Simulation summary

According to r2SCAN+rVV10 shifted to the HSE06 gap, C7H13CoN6 in P21/m has a refractive index in the long-wavelength limit of 1.63, a high-frequency dielectric constant of 2.66, a real refractive index (589 nm) of 1.65, a birefringence Δn at long wavelengths of 0.043, a birefringence (λ = 589 nm) of 0.047 and a constringence of 50.
According to r2SCAN+rVV10, AgCdSb in F-43m has a n(Sb 5p) per atom summed over filled states of 4.1 and an antimony 5p band centre (filled states only, Fermi level at zero) of -2.95 eV.
According to r²SCAN, strontium metatantalate in P-31m has an average volume per atom of 14.4 Å³ per atom. As measured, SrTa2O6 (Pnma) has a volume of 13.12 Å³/atom (diffraction).
At the r²SCAN level, NaNb2O4(AsO4) in P21/c shows an average Bader charge of Na of 0.91 e, an average Bader charge of Nb of 2.87 e, an average Bader charge of As of 2.89 e and an average Bader charge of O of -1.19 e.
According to r²SCAN, La3NiRh2InSn2 in Amm2 has a modulus of rigidity of 35.7 GPa, a modulus of elasticity of 94.8 GPa, a Poisson's coefficient ν of 0.33, a ρ of 8.40 g/cm³, an inverse volume compressibility of 91.4 GPa and an elastic anisotropy (universal index) of 0.17.
According to r²SCAN, EuPdSb in Pnma has a nearest-neighbour Pd–Sb distance of 2.73 angstrom and a nearest-neighbour Eu–Pd distance of 3.22 angstrom.
According to r²SCAN, Rh2NbIn in I4/mmm has an average volume per atom of 16.0 Å³ per atom.
At the r2SCAN+rVV10 level, La4Sb2AsP in P2/m shows a modulus of rigidity of 38.6 GPa, a modulus of elasticity of 96.7 GPa, a Poisson's coefficient ν of 0.25, a ρ of 5.96 g/cm³, an inverse volume compressibility of 65.1 GPa and an elastic anisotropy (universal index) of 1.1.
At the r²SCAN level, SrLaPdGe2 in C2/m shows an average volume per atom of 24.9 Å³ per atom.
According to r²SCAN, MgHfB4 in Immm has a calculated bandgap energy of 0.00 eV.
At the r²SCAN level, Hf6AuAl2 in P-62m shows a real permittivity ε′ at 633 nm of 7.5 and an imaginary part of the dielectric constant at a wavelength of 633 nm of 23.
According to r2SCAN+U, Rb3Cr(OH)6 in R-3c has a nearest-neighbour O–H distance of 0.96 angstrom, a nearest-neighbour Cr–O distance of 2.02 angstrom and a nearest-neighbour Rb–O distance of 2.85 angstrom.
According to r2SCAN+rVV10, Ba2SrSnN in P4/mmm has a μ_0M of 0.060 T and a spin polarization at E_F of -61 %.
At the r²SCAN level, YAg2BiS4 in P2/m shows an electron effective mass m_n* (density of states) of 0.30 mₑ, an effective density of states in the conduction band at 300 K of 4.2e+18 per cm³, an energy separation to the next conduction band of 0.99 eV, an effective hole mass of 0.29 mₑ, a density of states effective mass of holes of 0.40 mₑ and a valence band effective density of states N_v at 300 K of 6.3e+18 per cm³.
At the HSE06 level, V2Se9 in C2/c shows a calculated bandgap energy of 1.63 eV.
According to r²SCAN, ZrTi2Rh in Immm has a real permittivity ε′ at 633 nm of -5.8 and an imaginary part of the dielectric constant at a wavelength of 633 nm of 26.